Compound & Symmetry & System & Method & Remark & Result & experiment \\
\hline
LiScNbS$_4$ & P2/m & - & PBE & doubtful: it includes the strain energy of another functional's geometry & formation enthalpy -1.4 eV per atom & - \\
ordered TaGe$_{0.5}$Si$_{1.5}$ & Amm2 & - & PW91 & - & calculated bandgap energy 0.0 eV & TaGe0.5Si1.5 (alloy): band gap 0 eV (metallic, no gap) \\
monoclinic GaAlO3 & C2/m & +5.4% shear strain between [010] and [001] & PBE & - & calculated bandgap energy 3.3 eV & GaAlO3 (alloy, R-3c): band gap 6.45 eV (film, XPS energy-loss onset) \\
Zr2VN & P63/mmc & on the lattice of Zr2AlN & PBE & - & DOS near E$_F$ (about ±0.2 eV) 0.918 states/eV per atom; spin polarization ratio near the Fermi energy 26.81 %; maximum site-projected spin moment 1.371 μ_B & - \\
CoPdNi$_2$ & C2/m & -1% strain applied along the [100] axis & PBE & - & maximum first-shell bond length around cobalt 2.604 Å; mean ε$_{trans}$ 0.292 % & - \\
Ba$_2$TiTaO$_6$ & P4/mmm & under biaxial strain of -1% in the (110) plane & PBEsol & doubtful & strain energy 3.299 meV per atom & - \\
W$_2$Mo$_2$S$_5$Se$_3$ & Cm & - & HSE06@PBE & - & calculated bandgap energy 1.3 eV & - \\
Sn$_2$PtS$_2$Se$_4$ & - & sheet, biaxial strain ε$_∥$ = +1.6% & HSE06@PBE & - & calculated bandgap energy 1.8 eV & - \\
YLuSi$_2$O$_7$ & C2/m & - & HSE06 & doubtful & calculated minimum direct energy gap 4.757 eV & - \\
quartz-type BPO4 & P3121 & +2% biaxial strain in the (0001) plane & MACE-MPA-0 (machine-learned potential) & - & strain energy 3.906 meV per atom; mean in-plane stress (negative in compression) 2.987 GPa & - \\
LiHgB$_2$Si$_2$ & P-3m1 & at 3 GPa & PBE & - & DOS near E$_F$ (about ±0.2 eV) 0.242 states/eV per atom & - \\
BiSbSe$_3$ & Cc & under biaxial strain of +1% in the (100) plane & PET-OMAD-S (machine-learned potential) & doubtful: it relaxed to a cell whose proportions differ from the given one's by over 8% & strain energy 0.967 meV per atom; mean in-plane stress (negative in compression) 0.483 GPa & - \\
elemental silver (Ag) & R-3m & +3% [1-100] uniaxial strain, lateral dimensions fixed & r²SCAN & - & ⟨d$_{NN}$⟩ 2.887 Å; shortest Ag–X distance (X in the first shell) 2.887 Å; maximum first-shell bond length around silver 2.952 Å & - \\
NiCdCuAl & F-43m & - & MACE-MPA-0 (machine-learned potential) & - & formation enthalpy 0.0 eV per atom & - \\
ordered SnS$_{0.5}$Se$_{0.5}$ & - & sheet, lattice fixed to that of Pb$_2$SSe & HSE03 & doubtful: the k-points may have missed a band edge, or a crossing of bands & calculated minimum direct energy gap 1.404 eV & - \\
AlBN$_2$ & Pmma & at 3 GPa & rev-vdW-DF2 & - & maximum first-shell bond length around nitrogen 1.533 Å; volumetric change -7.936 % & - \\
Ti3VSi4 & Pm & - & r²SCAN & - & atomic volume 14 Å³ per atom & - \\
Ba2AgSb & Fm-3m & - & PBE & - & a 8.350 Å; calculated density 5.754 g/cm³; ⟨d$_{NN}$⟩ 3.616 Å; shortest Sb–X distance (X in the first shell) 3.616 Å; maximum first-shell bond length around antimony 3.616 Å & - \\
ordered Ge$_{0.75}$Si$_{0.25}$ & P3m1 & -0.5% strain applied along the [0001] axis & LDA & - & lowest ω$_{opt}$(Γ) (< 0 if imaginary) 58.60 cm^-1 & - \\
Na4SbNbAs4 & I222 & - & PBE & doubtful & electron band mass 1.11 m0 & - \\
In2Al2GaAs5 & C2 & - & HSE06@PBE & - & calculated minimum direct energy gap 1.438 eV & - \\
Al$_4$PAs$_2$Sb & Pmm2 & - & GFN1-xTB (tight binding) & without LO-TO splitting & highest phonon wavenumber at q = 0 (without LO–TO splitting) 413 cm^-1 & - \\
V$_3$W & Fm-3m & - & PBEsol & - & DOS near E$_F$ (about ±0.2 eV) 1.352 states/eV per atom; average band velocity magnitude at E$_F$ 4.444 10⁵ m/s & - \\
CdZn3S4 & P3m1 & +0.8% uniaxial strain along [0001] & PBE & - & strain energy 0.487 meV per atom; tension-positive uniaxial stress 0.873 GPa & - \\